Simulation summary

At the PBE0@PBE level, ZrGeSi4N8 (space group Pm) (-2.4% biaxial strain in the (001) plane) shows a calculated energy gap of 4.4 eV.
According to GGA-PBEsol, Cr2TiS4 (space group C2/m, #12) (uniaxial strain ∥ [001]: -2%) has a calculated energy gap of 0.0 eV.
According to GGA-PBE, Zn2SnGeN4 (space group Pc) (at 5 GPa) has a calculated energy gap of 0.9 eV.
At the PW91 level, Mn6AuGaC2 (space group P4/mmm, #123) (+1% biaxial strain parallel to (100), zero out-of-plane strain) shows a calculated energy gap of 0.0 eV.
At the PBE0@PBE level, ordered Si0.5Ge0.5O2 (space group P1, #1) (pressurized to 2 GPa) shows a calculated energy gap of 7.1 eV.
At the r²SCAN level, Mo5B2Si (space group I4/mcm) (at 20 GPa) shows a calculated energy gap of 0.0 eV. In experiments on Mo5B2Si (Mo5B2Si type (T2 phase), I4/mcm) at ambient pressure, the band gap is 0 eV (a metal, no gap).
At the mBJ level, ordered Hf0.25Ti0.75O2 (space group C222, #21) ((010)-plane biaxial strain: +4.5%) shows a calculated energy gap of 3.0 eV.
At the GGA-PBEsol level, ZrSiO4 (space group I41/amd, #141) (uniaxial strain ∥ [001]: -0.75%) shows a calculated energy gap of 4.7 eV. When unstrained ZrSiO4 (I41/amd) is measured, the band gap is 7.1 eV (estimate from synchrotron-excited luminescence spectra).